{"formula": "tetragonal NbScSr2O6", "sg": "P4/mmm, tetragonal", "xc": "DFT-PBE", "volume [Å³ per atom]": 13.6}
{"formula": "tetragonal SnCdO2", "sg": "P4mm, tetragonal", "xc": "DFT (LDA)", "remark": "doubtful: it includes the strain energy of another functional's geometry", "formation energy [eV per atom]": -1.17}
{"formula": "HfSiO4", "sg": "F-43m", "xc": "SevenNet-0+D3(BJ) (machine-learned potential)", "volume [Å³ per atom]": 23.2, "experimental value": "HfSiO4 (I41/amd): volume 10.73 Å³/atom (diffraction)"}
{"formula": "GaAl2AsSb2", "sg": "Imm2", "xc": "PET-OMat-S (machine-learned potential)", "volume [Å³ per atom]": 27.9}
{"formula": "trigonal PbSi2C2Sn", "sg": "P3m1, trigonal", "case": "-2.4% [0001] uniaxial strain", "xc": "DFT (LDA)", "density of states within about 0.4 eV of the Fermi level [states/eV per atom]": 0.260}
{"formula": "tetragonal PbMgS2", "sg": "P4/mmm, tetragonal", "xc": "DFT-PBEsol", "bulk modulus [GPa]": 65}
{"formula": "rhombohedral ordered AlP0.6Sb0.4", "sg": "R3m, rhombohedral", "xc": "r²SCAN+D3(BJ)", "remark": "doubtful: it includes the strain energy of another functional's geometry", "formation energy [eV per atom]": -0.44}
{"formula": "orthorhombic AlGaNAs", "sg": "Pmm2, orthorhombic", "case": "-3% [001] uniaxial strain", "xc": "PBE+D3(BJ)", "density of states within about 0.2 eV of the Fermi level [states/eV per atom]": 0.119, "energy relative to the unstrained cell [meV/atom]": 2.672, "uniaxial stress, positive in tension [GPa]": -2.066}
{"formula": "InBSb2", "sg": "P3m1", "case": "-0.8% biaxial strain in the (11-20) plane", "xc": "PBE+D3(BJ)", "mean Fermi velocity [10⁵ m/s]": 4.573}
{"formula": "trigonal TaSSe", "sg": "P-3m1, trigonal", "case": "P-3m1 ordering, 25% unlike pairs", "xc": "DFT-r2SCAN", "remark": "doubtful: it includes the strain energy of another functional's geometry", "energy relative to the P63mc order [meV/atom]": -0.691}
{"formula": "rhombohedral GaBP2", "sg": "R3m, rhombohedral", "xc": "DFT (LDA)", "remark": "without LO-TO splitting", "highest zone-center phonon frequency [cm⁻¹]": 732}
{"formula": "tetragonal strontium magnesium molybdenum oxide (Sr2MgMoO6)", "sg": "I4/m, tetragonal", "xc": "r²SCAN+D3(BJ)", "formation energy [eV per atom]": -2.95}